At the r2SCAN level, Fe₃Pt₄Cu in P4/mmm shows a magnetic moment per atom of 1.36 μB per atom.
At the PBE+U level, K2Cr2B2O7 in P1 shows a magnetic moment per atom of 0.46 μB per atom.
At the LAK level, Tl₄MnPbF₁₂ in R3̄m (at 6 GPa) shows a magnetic moment per atom of 0.17 μB per atom.
As measured, MnFe2Si (Fm-3m) has a saturation moment per atom of 0.55 μB (polycrystal, 3 K, vibrating sample magnetometry). At the LDA level, MnFe₂Si in Fm3̄m shows a magnetic moment per atom of 0.75 μB per atom.
According to N12, CmPt2 in Fd-3m (at 3 GPa) has a magnetic moment per atom of 2.30 μB per atom.
At the optPBE-vdW level, HfMnSe4 in C2/m shows a magnetic moment per atom of 0.51 μB per atom.
According to OFR2, CoCr₂Se₄ in C2/m (+3% biaxial strain in the (001) plane, other dimensions held) has a magnetic moment per atom of 1.01 μB per atom.
According to r2SCAN, Nb₅Fe in C2/m (on the lattice of Zr5Fe) has a magnetic moment per atom of 0.13 μB per atom.
At the LDA level, D03 trimanganese silicide (+0.5% biaxial strain in the (001) plane) shows a magnetic moment per atom of 0.32 μB per atom.
According to PBEsol, Co4AgRu5 in P4/mmm (+2% uniaxial strain along [100], other dimensions held) (remark: doubtful) has a magnetic moment per atom of 0.41 μB per atom.
According to PBEsol, ZrCrIr6 in P4/mmm has a magnetic moment per atom of 0.07 μB per atom.
At the HSE06 level, PdFeOTe in Pmmn (spins parallel) shows a magnetic moment per atom of 0.98 μB per atom.